Computed values

| crystal | space group | functional | remark | result | experimental value |
|---|---|---|---|---|---|
| MoFe2Al | Fm-3m | DFT (PBE) | not the ground state | single-crystal elastic constant C12 210.9 GPa; single-crystal elastic constant C44 116.4 GPa; largest on-site spin moment 0.477 μ_B; Hill-averaged Poisson ratio 0.378 | - |
| cubic perovskite SrFeO3 | - | DFT (PBE) | - | single-crystal elastic constant C12 96.99 GPa; single-crystal elastic constant C44 104.7 GPa; Hill-averaged Poisson ratio 0.242; isotropic aggregate VP 7.007 km s⁻¹; transverse sound velocity vt of the polycrystalline aggregate 4.090 km s⁻¹; elastic Debye temperature θD 599.7 K | - |
| L12 Fe3Ni | Pm-3m | DFT (PBEsol) | - | single-crystal elastic constant C12 146.3 GPa; single-crystal elastic constant C44 152.7 GPa; largest on-site spin moment 1.820 μ_B; Hill-averaged Poisson ratio 0.269; isotropic aggregate VP 5.911 km s⁻¹; transverse sound velocity vt of the polycrystalline aggregate 3.323 km s⁻¹ | - |
| VFe | Pm-3m | DFT (r2SCAN) | doubtful | single-crystal elastic constant C12 56.67 GPa; single-crystal elastic constant C44 96.17 GPa; largest on-site spin moment 2.575 μ_B; Hill-averaged Poisson ratio 0.184; isotropic aggregate VP 5.961 km s⁻¹; transverse sound velocity vt of the polycrystalline aggregate 3.710 km s⁻¹ | ordered moment 1.14 μB (CsCl type, ordered, for Fe, approximate, derived from sublattice moments of 80% ordered sample) |
| zinc-blende NiO | - | DFT (PBEsol) | - | single-crystal elastic constant C12 154.9 GPa; single-crystal elastic constant C44 36.47 GPa; largest on-site spin moment 1.346 μ_B | NiO (Fm-3m): ordered moment 2 μB (for Ni, bulk) |
| LiZnAlF6 | P312 | DFT (PBEsol) | doubtful | single-crystal elastic constant C12 66.04 GPa; Hill-averaged Poisson ratio 0.289; isotropic aggregate VP 6.393 km s⁻¹ | - |
| bcc Fe | Im-3m | DFT (PBE) | - | single-crystal elastic constant C12 145.5 GPa; single-crystal elastic constant C44 99.73 GPa; largest on-site spin moment 2.167 μ_B; Hill-averaged Poisson ratio 0.306; isotropic aggregate VP 6.080 km s⁻¹; transverse sound velocity vt of the polycrystalline aggregate 3.216 km s⁻¹ | C12 140 GPa (α, 298 K), C44 116 GPa (α, 298 K), ordered moment 2.2 μB (for Fe, neutron scattering), Poisson's ratio 0.293 (bcc), longitudinal speed of sound 5950 m/s (polycrystal, electrolytic), transverse speed of sound 3240 m/s (293 K) |
| Ni | Fm-3m | DFT (PBEsol) | - | single-crystal elastic constant C12 182.9 GPa; single-crystal elastic constant C44 145.4 GPa; largest on-site spin moment 0.588 μ_B; Hill-averaged Poisson ratio 0.298; isotropic aggregate VP 6.261 km s⁻¹; transverse sound velocity vt of the polycrystalline aggregate 3.360 km s⁻¹ | C12 147.3 GPa (single crystal, 293 K, adiabatic), C44 123.5 GPa (fcc, single crystal, 300 K, adiabatic), ordered moment 0.62 μB (for Ni, neutron scattering), Poisson's ratio 0.31 (fcc), longitudinal speed of sound 5850 m/s, transverse speed of sound 2990 m/s (polycrystal, unmagnetized) |